| Compound | Symmetry | System | Functional | V/N [Å³ per atom] | measured |
|---|---|---|---|---|---|
| ordered Sn0.75Ge0.25O2 | P2 | +2% uniaxial strain parallel to [010] | MACE-MPA-0 (machine-learned potential) | 11.7 | - |
| δ-NbN | - | pressurized to 1.5 GPa | DFT-PBEsol | 10.4 | NbN (Fm-3m) at ambient pressure: volume 10.52 Å³/atom (diffraction) |